With HSE12, we obtain for kesterite Cu2ZnGeTe4 (+0.5% uniaxial strain along [001]) a calculated band gap of 0.80 eV.
With DFT (PBEsol), we obtain for B4 Co1 Fe2 Ni1 (Amm2) a calculated band gap of 0.00 eV.
With hybrid DFT (HSE06), we obtain for Cd2 Pt6 Si1 (C2/m) a calculated band gap of 0.00 eV.
Calculations on Al1 Cr1 (Fd-3m) with HISS yield a calculated band gap of 0.69 eV.
Calculations on fergusonite lutetium niobate (+1.5% biaxial strain in the (001) plane) with GAM yield a calculated band gap of 3.77 eV.
With optB88-vdW, we obtain for Al1 Lu2 O6 Sc1 (C2/m) a calculated band gap of 3.97 eV.
Calculations on Al2 Mg1 Se4 (Ima2) (Ima2 order) with hybrid DFT (HSE06) yield a calculated band gap of 2.50 eV.
With TASK, we obtain for As4 Hg1 Mg1 Pb2 (I-4) a calculated band gap of 0.00 eV.
Calculations on Ba1 Ca1 H1 P1 (P63mc) with DFT (PBEsol) yield a calculated band gap of 1.70 eV.
With HISS, we obtain for WCoPt6 (Fmmm) a calculated band gap of 0.00 eV.
Calculations on alpha-TiAu (-0.8% uniaxial strain along [001]) with vdW-DF yield a calculated band gap of 0.00 eV.
Calculations on Ag4 Au3 Mg2 (C2/m) (at 10 GPa) with revTPSS yield a calculated band gap of 0.00 eV.
With vdW-DF-cx, we obtain for Al1 As5 B2 Ga2 (Cm) a calculated band gap of 0.47 eV.
With RS-DDH, we obtain for Mg3WN4 (C2/m) (+1% biaxial strain in the (001) plane) a calculated band gap of 3.47 eV.
Calculations on Ca1 Ir3 La1 Rh1 (R-3m) (on the lattice of SrCaIr3Rh) with SG4 yield a calculated band gap of 0.00 eV.
Calculations on Ga3 Ge2 Ru1 Y3 (P-62m) with PBEsol+DMFT yield a calculated band gap of 0.00 eV.
With DFT (PBEsol), we obtain for Ca1 O8 Pb1 Y4 (F-43m) a calculated band gap of 3.08 eV.
With SOGGA, we obtain for Mg1 O12 V5 (C2) a calculated band gap of 0.00 eV.
With DFT (r2SCAN), we obtain for Al1 Mo1 N3 Zr1 (I4mm) a calculated band gap of 0.00 eV.
With LDA+U, we obtain for Al3 Ba2 Ga1 O8 (P3) a calculated band gap of 3.76 eV.
With OFR2, we obtain for ordered In0.8Ga0.2N (I-4) a calculated band gap of 0.00 eV. In the lab, In0.8Ga0.2N (alloy, P63mc) shows a band gap of 0.98 eV (film, 10 K, photoluminescence).
Calculations on Al2 Ga1 Ir6 Zn3 (Cmmm) with HSE12 yield a calculated band gap of 0.00 eV.
With LDA (VWN), we obtain for TiZr2S5Se (Cm) (-2.25% biaxial strain in the (001) plane, other dimensions held) (remark: doubtful: the gap is so narrow that the bands may be crossed or inverted) a calculated band gap of 0.12 eV.
With hybrid DFT (HSE06), we obtain for Ru1 Ti3 Zn2 (P4/mmm) (+3% uniaxial strain along [001], other dimensions held) a calculated band gap of 0.00 eV.